Simulation summary

SrPdZnGe2 (space group I-4m2), +3% uniaxial strain along [100] by PET-OMat-S (machine-learned potential) → volume 21 Å³/atom
zinc hexafluorostannate (space group Pm), biaxially strained by +1% in the (100) plane by PBE+D3(BJ) → volume 13 Å³/atom [expt.: unstrained ZnSnF6 (R-3): volume = 13.55 Å³/atom (diffraction)]
cubic GeTe (space group Fm-3m) by PBE → volume 27 Å³/atom [expt.: volume = 27.27 Å³/atom (diffraction)]
Ga₄P₃As (space group P3m1) by PBE → volume 22 Å³/atom
demicheleite-(I) (bismuth sulfoiodide), ε_[100] = -1.5%, uniaxial by r²SCAN+D3(BJ) → volume 31 Å³/atom [expt.: unstrained BiSI (Pnma): volume = 29.62 Å³/atom (diffraction)]
Li₇NbO₆ (space group R3), biaxially strained by +2% in the (101̄0) plane by PBEsol → volume 9 Å³/atom
TaNbN2 (space group P2/m), at 3 GPa by LAK → volume 11 Å³/atom
TaWMoP₃ (space group Cm) by r2SCAN → volume 15 Å³/atom
rhombohedral lanthanum oxyfluoride by PET-OMat-S (machine-learned potential) → volume 16 Å³/atom [expt.: volume = 15.96 Å³/atom (diffraction)]
W₂MoO₉ (space group Cmmm), under 10 GPa pressure by RPBE → volume 15 Å³/atom
MnZnSe2 (space group Cm) by PBEsol → volume 23 Å³/atom
Mo2TiSe6 (space group P-3m1) by optB88-vdW → volume 21 Å³/atom
Zn₄S₃Se (space group P3m1), under 3 GPa pressure by PET-OMat-S (machine-learned potential) → volume 20 Å³/atom
MnCoAlSi (space group F4̄3m), ε_[111] = +1.5%, uniaxial by optB88-vdW → volume 11 Å³/atom
β-silicon nitride (space group P6₃/m), biaxially strained by +1.5% in the (112̄0) plane by PBE+D3(BJ) → volume 11 Å³/atom [expt.: unstrained Si3N4 (P63/m): volume = 10.39 Å³/atom (150 K, diffraction)]
cubic perovskite potassium niobate by MACE-MPA-0 (machine-learned potential) → volume 13 Å³/atom [expt.: KNbO3 (P4mm): volume = 12.98 Å³/atom (diffraction)]
GaSbP₂ (space group P4̄m2) by PBE+D3(BJ) → volume 24 Å³/atom
Sc₇GaN₈ (space group Cmmm) by LDA → volume 11 Å³/atom
Be3Cd4SeTe6 (space group Cm) by PET-MAD-S 1.6 (machine-learned potential) → volume 28 Å³/atom
CuAl2-type Zr₂Fe by MS2 → volume 18 Å³/atom [expt.: volume = 19.01 Å³/atom (diffraction)]
NaAsSe2 (space group R-3m) by PBE+D3(BJ) → volume 22 Å³/atom [expt.: NaAsSe2 (Pc): volume = 25.47 Å³/atom (100 K, diffraction)]
zirconium disulfide (space group P4₂/nmc) by GFN1-xTB (tight binding) → volume 21 Å³/atom
LiHNb₂O₆ (space group R3), under 3 GPa pressure by WC → volume 9 Å³/atom
Re₃MoO₁₂ (space group P4/mmm) by PET-OMat-S (machine-learned potential) → volume 14 Å³/atom
sulfohalite (Na₆S₂O₈FCl) by PBEsol → volume 14 Å³/atom [expt.: volume = 14.19 Å³/atom (diffraction)]
InAlSb₂ (space group Cm), biaxially strained by +1.5% in the (010) plane by PBEsol → volume 32 Å³/atom
Mn₅NiSnGe (space group Amm2), ε_[001] = -1.5%, uniaxial by PBE → volume 13 Å³/atom
LuYZrTa (space group Pmm2), biaxially strained by -0.75% in the (001) plane by r2SCAN → volume 24 Å³/atom
hexagonal pentatitanium trisilicide by PBEsol → volume 15 Å³/atom [expt.: volume = 15.57 Å³/atom (diffraction)]
HfWO₄ (space group P4/mmm), ε_[001] = -1.5%, uniaxial by PBEsol → volume 10 Å³/atom
Hf₃ZrCo₂ (space group Fd3̄m) by PBE → volume 18 Å³/atom
BaSrHfSnO6 (space group F-43m) by PET-OMAD-S (machine-learned potential) → volume 14 Å³/atom